CrPtF6 (P-1)
functional: SevenNet-0 (machine-learned potential)
remark: doubtful
B$_0$: 37 GPa

AgPd$_3$Hf$_2$ (P4mm, No. 99)
functional: PBEsol
B$_0$: 170 GPa

IrNbTa (Fmmm, No. 69)
functional: PBEsol
B$_0$: 247 GPa

WSn$_3$N$_6$ (Cmc2$_1$, No. 36)
functional: PET-OMAD-S (machine-learned potential)
B$_0$: 133 GPa

AlCo$_4$W (F$\bar{4}$3m, No. 216)
functional: PBEsol
B$_0$: 258 GPa

Cu$_5$Co$_6$Nb (Cmmm, No. 65)
functional: r2SCAN
remark: doubtful: it relaxed to a cell whose proportions differ from the given one's by over 8%
B$_0$: 175 GPa

Na3BrI2 (Cm), P1 order
functional: PET-OMat-S (machine-learned potential)
B$_0$: 12 GPa

Ga$_2$CuLiTe$_4$ (I$\bar{4}$2m, No. 121)
functional: PET-OMat-S (machine-learned potential)
B$_0$: 37 GPa

Co$_2$Ir$_3$Mo (C2/m, No. 12)
functional: PBEsol
B$_0$: 312 GPa

Co$_3$FeV$_2$ (C2, No. 5)
functional: PET-OMat-S (machine-learned potential)
B$_0$: 175 GPa

ZnSrGe$_2$O$_6$ (R$\bar{3}$, No. 148)
functional: rigid-ion Morse (force field)
B$_0$: 97 GPa

Ta$_2$TiSi$_2$ (P4/mbm, No. 127)
functional: MACE-MPA-0 (machine-learned potential)
B$_0$: 203 GPa

Sc3In3HfSe8 (R-3m)
functional: PBEsol
B$_0$: 39 GPa

PtPdHf$_{10}$ (C2/m, No. 12)
functional: PBEsol
B$_0$: 124 GPa

LiPtPd2 (P4/mmm)
functional: PBEsol
B$_0$: 166 GPa

Li$_2$SiTe$_3$ (Imm2, No. 44)
functional: r2SCAN
remark: doubtful: the cell is unstable against strain in DFT
B$_0$: 26 GPa

Pb$_2$Co$_2$Ir$_2$FeMn (P$\bar{4}$m2, No. 115)
functional: PET-OMat-S (machine-learned potential)
B$_0$: 146 GPa

InPtTi$_6$ (Pm$\bar{3}$, No. 200)
functional: HSE06
B$_0$: 146 GPa

Hg$_4$Cd$_2$S$_3$Se$_3$ (P3m1, No. 156)
functional: PBEsol
B$_0$: 55 GPa

rock-salt LaN (Fm-3m)
functional: r2SCAN
B$_0$: 131 GPa
observed: bulk modulus = 135 GPa (rocksalt (B1), powder, 300 K, high-pressure XRD)

BaZn2Si (Cmcm)
functional: PBEsol
B$_0$: 51 GPa

VRbN$_2$ (Fd$\bar{3}$m, No. 227)
functional: LDA
B$_0$: 117 GPa

NiCo$_2$Fe$_4$Mn (I4/mmm, No. 139)
functional: PBEsol
B$_0$: 199 GPa

W$_2$Hf (P6$_3$/mmc, No. 194)
functional: r2SCAN
B$_0$: 230 GPa